Computed values

We ran DFT-r2SCAN on SrLaPt₈B₂ in P6/mmm, #191 and found that its states at Fermi level with spin-orbit coupling is 0.29 per eV per atom.
We ran DFT-HSE06 on C₁₁H₆ClO₃P in P-1, #2 and found that its theoretical band gap is 3.3 eV.
We ran DFT-r2SCAN on La₆CuGa₅ in Cmmm, #65 and found that its resistivity times mean free path along worst axis is 29.5 ×10⁻¹⁶ Ω m².
When KAlW₂O₈ in P-3m1, #164 is calculated with DFT-r2SCAN, the energy above hull is 11 meV/atom, the cohesive energy is 6.15 eV/atom, the density is 4.96 g/cm³ and the formation energy with spin-orbit coupling is -2.545 eV/atom.
We ran DFT-r2SCAN on HfNi₇P₂ in I4/mmm, #139 and found that its mean Bader basin volume (Hf) is 12.1 Å³, its mean Bader basin volume (Ni) is 11.8 Å³ and its mean Bader basin volume (P) is 13.2 Å³.
We ran r2SCAN shifted to the HSE06 gap on Ba₂(PO₄)I in P2₁/c, #14 and found that its refractive index at 589 nm (at 33° from c) is 1.78, its refractive index at 589 nm (at 54° from a) is 1.79 and its refractive index at 589 nm (along b) is 1.81.
We ran DFT-r2SCAN on Zr₃AlB₄ in Pmmm, #47 (remark: metallic, and in good metals electrons carry most of the heat) and found that its bulk over shear modulus is 1.21, its longitudinal sound speed is 8.21 km/s, its transverse sound speed is 5.15 km/s, its mean sound speed is 5.67 km/s, its Debye temperature is 730 K and its minimum lattice thermal conductivity is 1.9 W/(m K).
We ran DFT-r2SCAN on VCo₁₀B₃ in Fm-3m, #225 and found that its site moments (V) is -0.83 μB and its site moments (B) is -0.09 μB.
We ran r2SCAN+rVV10 on C12H14N2O3S3 in P-1 and found that its electrons per atom (filled shells, C 2p) is 2.8, its band centre from the valence band top (filled shells, C 2p) is -5.63 eV, its electrons per atom (filled shells, H 1s) is 0.7, its band centre from the valence band top (filled shells, H 1s) is -5.76 eV, its electrons per atom (filled shells, O 2p) is 4.5 and its band centre from the valence band top (filled shells, O 2p) is -5.03 eV.
We ran DFT-r2SCAN on ZrTaIr2 in Amm2 and found that its colour CIELAB (L*) is 77, its colour CIELAB (a*) is -2, its colour CIELAB (b*) is 0.00 and its colour CIELAB (C*) is 2.
When the 121Sb Mössbauer parameters of SrAgSb₂ in Pnma, #62 is calculated with r2SCAN+rVV10, the mean isomer shift against InSb is -0.61 mm/s.
We ran DFT-r2SCAN on CaPt₂ in P6₃/mmc, #194 and found that its reflectance (450 nm) is 50 %, its reflectance (550 nm) is 52 %, its reflectance (633 nm) is 59 % and its reflectance (650 nm) is 60 %.
When CsCmSe₂ in R-3m, #166 is calculated with r2SCAN+rVV10 shifted to the HSE06 gap, the refractive index at 589 nm (across c) is 2.57 and the refractive index at 589 nm (along c) is 2.40.
When AmS₂O₉ in P-1, #2 is calculated with DFT-r2SCAN, the net magnetic moment is 0.2 μB/atom.
We ran DFT-r2SCAN on LaIrPtP₂ in P4/nmm, #129 and found that its states at the Fermi level per eV per atom of its element (La 5d) is 0.34, its states at the Fermi level per eV per atom of its element (La 4f) is 0.088, its states at the Fermi level per eV per atom of its element (Ir 5d) is 0.24, its states at the Fermi level per eV per atom of its element (Pt 5d) is 0.41 and its states at the Fermi level per eV per atom of its element (P 3p) is 0.25.
When MgIr₂Al in P4/mmm, #123 is calculated with DFT-r2SCAN, the mean Bader charge (Mg) is 1.62 e, the mean Bader charge (Ir) is -1.94 e and the mean Bader charge (Al) is 2.26 e.
When La₂Ni₃Ge in P-6m2, #187 is calculated with DFT-r2SCAN, the theoretical band gap is 0.0 eV.
We ran DFT-r2SCAN on LaNi2Si3 in I4/mmm and found that its absorption of a small sphere in water (400 to 700 nm) is 15 μm²/μm³ and its absorption of a small sphere in water (700 to 1350 nm) is 7.9 μm²/μm³.
When Rh(Se₂O₅)(SeO₄) in Cc, #9 is calculated with DFT-r2SCAN, the elastic constant (C44) is 31.1 GPa, the elastic constant (C55) is 40.9 GPa, the elastic constant (C66) is 29.4 GPa, the elastic constant (C15) is -4.8 GPa, the elastic constant (C25) is 7.1 GPa and the elastic constant (C35) is 13.5 GPa.
We ran DFT-r2SCAN on SrMg₃In₄ in P4/mmm, #123 and found that its colour CIELAB (L*) is 89, its colour CIELAB (a*) is 4, its colour CIELAB (b*) is 1 and its colour CIELAB (C*) is 4.
When ScAuZn₁₁ in C2/m, #12 is calculated with DFT-r2SCAN, the absorption of a small sphere in water (400 to 700 nm) is 10 μm²/μm³ and the absorption of a small sphere in water (700 to 1350 nm) is 3.9 μm²/μm³.
When Tl₃BS₃ in P2₁/m, #11 is calculated with DFT-r2SCAN, the hole mass (at 13° from c) is 0.44 m_e, the hole mass (along b) is 0.53 m_e and the hole mass (at 13° from the normal to the bc plane) is 2.3 m_e.
We ran r2SCAN+rVV10 on C₁₀H₄₀Mn₂N₁₀S₆Sn₂ in P-1, #2 and found that its electrons per atom (filled shells, S 3p) is 4.8 and its band centre from the valence band top (filled shells, S 3p) is -2.51 eV.
We ran DFT-r2SCAN on CaAg9Bi2 in R-3m and found that its formation energy is -0.1 eV/atom.
We ran r2SCAN+rVV10 on C₁₈H₁₈Cl₂N₂O₂ in P-1, #2 and found that its bulk modulus is 12 GPa.
When LiZnAcF6 in P312 is calculated with DFT-r2SCAN, the volume is 14 Å³/atom.
When V₂MoMn₃ in P4/mmm, #123 is calculated with DFT-r2SCAN, the colour CIELAB (L*) is 75, the colour CIELAB (a*) is 1, the colour CIELAB (b*) is 0.00 and the colour CIELAB (C*) is 1.
When KAg₂SbS₃ in P-1, #2 is calculated with DFT-r2SCAN, the volume is 25 Å³/atom. Measurements on it find a volume of 24.70 Å³/atom (293 K, diffraction).
We ran DFT-HSE06 on BiAsO₄ in Pmn2₁, #31 and found that its theoretical least direct gap is 4.46 eV, its theoretical band gap with spin-orbit coupling is 3.52 eV and its theoretical least direct gap with spin-orbit coupling is 3.66 eV.
When Ag₂ZnF₅ in Cc, #9 is calculated with DFT-HSE06, the sizes of the largest moments within atomic spheres (Ag) is 0.36 μB and the sizes of the largest moments within atomic spheres (F) is 0.16 μB.
When La₄GeAsTe₂ in P2/m, #10 is calculated with r2SCAN+rVV10, the elastic constant (C44) is 51.2 GPa, the elastic constant (C55) is 51.1 GPa, the elastic constant (C66) is 38.1 GPa, the elastic constant (C15) is -20.9 GPa, the elastic constant (C25) is 20.5 GPa and the elastic constant (C35) is -0.2 GPa.
We ran r2SCAN+rVV10 shifted to the HSE06 gap on FrBiTe2 in R-3m and found that its refractive index at 589 nm (across c) is 5.04 and its refractive index at 589 nm (along c) is 3.81.